{"formula": "AuGaTe2", "sg": "Cm", "xc": "PBE", "density of electronic states g(E) within roughly 0.4 eV on either side of the Fermi level [states/eV per atom]": 0.274}
{"formula": "HfTa2C3", "sg": "Immm", "case": "(001) surface, 9.6 Å film", "xc": "PET-OMat-S (machine-learned potential)", "surface formation energy [J m-2]": 3.35}
{"formula": "PdPt3", "sg": "Pm-3m", "case": "(111) surface, 11.4 Å film", "xc": "PW91", "density of electronic states g(E) within roughly 0.2 eV on either side of the Fermi level [states/eV per atom]": 1.998}
{"formula": "3R-MoTe2", "sg": "R3m", "case": "2D form, 2 layers", "xc": "LDA", "remark": "doubtful", "E_vac − E_CBM [eV]": 4.05, "measured": "MoTe2 (P63/mmc): electron affinity 4.14 eV (film, 5.6 nm, UPS valence edge combined with the Tauc gap)"}
{"formula": "LaAc3", "case": "film with its surfaces parallel to the (111) planes, about 9 Å thick, with Ag for the outermost Ac", "xc": "r²SCAN+SOC", "density of electronic states g(E) within roughly 0.2 eV on either side of the Fermi level [states/eV per atom]": 1.165}
{"formula": "TaNbN(11-20) surface", "sg": "P3m1", "case": "6.2 Å film", "xc": "BLYP", "density of electronic states g(E) within roughly 0.2 eV on either side of the Fermi level [states/eV per atom]": 0.727}
{"formula": "Mg3AlSi8", "sg": "R-3m", "xc": "r2SCAN", "mean atomic volume [Å^3/atom]": 18.7}
{"formula": "HfSeS", "sg": "P3m1", "case": "2D form, 1 layer", "xc": "PBE+D3(BJ)", "energy of cleavage [J m-2]": 0.38}
{"formula": "GeC7", "sg": "P-43m", "case": "neutral C vacancy (next to 4 C), 32-atom cell", "xc": "HSEsol", "theoretical maximum gap around the Fermi energy [eV]": 1.465, "theoretical E_LUMO − E_HOMO [eV]": 1.465}
{"formula": "MoW3Ge4Si4", "sg": "I4mm", "xc": "PBEsol", "formation enthalpy [eV/atom]": -0.26}
{"formula": "ordered Sn0.0625Ge0.0625Si0.875", "sg": "Cm", "xc": "PET-OMat-S (machine-learned potential)", "mean atomic volume [Å^3/atom]": 21.4}
{"formula": "hexagonal Y2O3", "sg": "P-3m1", "xc": "r²SCAN+D3(BJ)-ATM", "mean atomic volume [Å^3/atom]": 13.4, "measured": "Y2O3 (Ia-3): volume 14.81 Å³/atom (diffraction)"}
{"formula": "Bi2Sb2Te5Se", "case": "2D form", "xc": "HSE06", "remark": "doubtful", "ionization energy [eV]": 5.71}
{"formula": "ordered Hf0.5Zr0.5O2(100) surface", "sg": "Pmmn", "case": "5.4 Å film", "xc": "PBE", "E_vac − E_CBM [eV]": 2.32}
{"formula": "beta-cristobalite SiO2(110) surface", "sg": "I-42d", "case": "10.7 Å film", "xc": "PBE", "ionization energy [eV]": 8.16, "measured": "SiO2 (amorphous): ionisation energy 9.4 eV"}
{"formula": "Sc2O3", "sg": "R-3c", "case": "(0001) surface, 9.6 Å film", "xc": "r2SCAN", "surface formation energy [J m-2]": 1.48}
{"formula": "spinel CdCr2O4", "sg": "Fd-3m", "xc": "r2SCAN", "a-axis lattice constant [angstrom]": 8.637, "measured": "a = 8.567 Å (spinel)"}
{"formula": "Ta2NbGe6(001) surface", "sg": "C222", "case": "13.6 Å film", "xc": "LDA", "workfunction [eV]": 4.67}
{"formula": "Cd4SO3", "sg": "P-43m", "xc": "PBE+D3(BJ)", "mean atomic volume [Å^3/atom]": 18.6}
{"formula": "RuRhAgAl(110) surface", "sg": "F-43m", "case": "6.6 Å film", "xc": "PBE", "surface formation energy [J m-2]": 1.55}
{"formula": "Fe6Sn3SiGe2", "sg": "P3m1", "xc": "PBEsol", "formation enthalpy [eV/atom]": -0.11}
{"formula": "CoCu", "sg": "Pmmn", "xc": "PET-OMat-S (machine-learned potential)", "Hill shear modulus [GPa]": 67.75, "modulus of elasticity (Hill average) [GPa]": 178.9, "Hill-averaged Poisson ratio": 0.320, "longitudinal sound velocity v_l (polycrystalline) [km s⁻¹]": 5.345, "polycrystalline shear wave velocity [km s⁻¹]": 2.748, "Θ_D (elastic) [K]": 407.9}
{"formula": "ScLaBiFeO6", "sg": "R3", "xc": "HSE06", "remark": "not the ground state", "magnetic moment per atom [μB/atom]": 0.50}
{"formula": "PdPtSbSn", "sg": "P3m1", "xc": "PBE", "density of electronic states g(E) within roughly 0.2 eV on either side of the Fermi level [states/eV per atom]": 0.431, "mean carrier speed at the Fermi energy [10⁵ m/s]": 7.170}
{"formula": "In4Al4S3Se5", "sg": "Pm", "xc": "PBE+D3(BJ)", "reciprocal of the direction-averaged inverse hole effective mass [m_0]": 0.342}
{"formula": "PbSi5C6", "sg": "Cm", "xc": "LDA", "electron band mass [m_0]": 0.29}
{"formula": "AlInGa6P2As6", "sg": "Cm", "xc": "PET-OMat-S (machine-learned potential)", "formation enthalpy [eV/atom]": -0.34}
{"formula": "CdSe", "sg": "P63/mmc", "xc": "PBEsol", "remark": "doubtful", "density of electronic states g(E) within roughly 0.4 eV on either side of the Fermi level [states/eV per atom]": 0.062}
{"formula": "Ni2AsI", "sg": "P-6m2", "xc": "PET-OMat-S (machine-learned potential)", "second-order elastic constant C44 [GPa]": 8.43, "Hill-averaged Poisson ratio": 0.399, "longitudinal sound velocity v_l (polycrystalline) [km s⁻¹]": 3.703, "polycrystalline shear wave velocity [km s⁻¹]": 1.520, "Θ_D (elastic) [K]": 196.0}
{"formula": "ordered PbSe0.5Te0.5", "sg": "P4mm", "case": "neutral selenium-site vacancy, 32-atom cell, from the pure elements", "xc": "LDA", "formation energy [eV]": 2.21}
{"formula": "AlSb", "sg": "F-43m", "case": "(110) surface, 17.4 Å film", "xc": "HSE06@PBE", "ionization energy [eV]": 5.13, "measured": "ionisation energy 5.22 eV ((110) face)"}
{"formula": "ilmenite KSbO3(11-20) surface", "case": "8.1 Å film", "xc": "PBEsol", "theoretical electronic band gap [eV]": 2.28}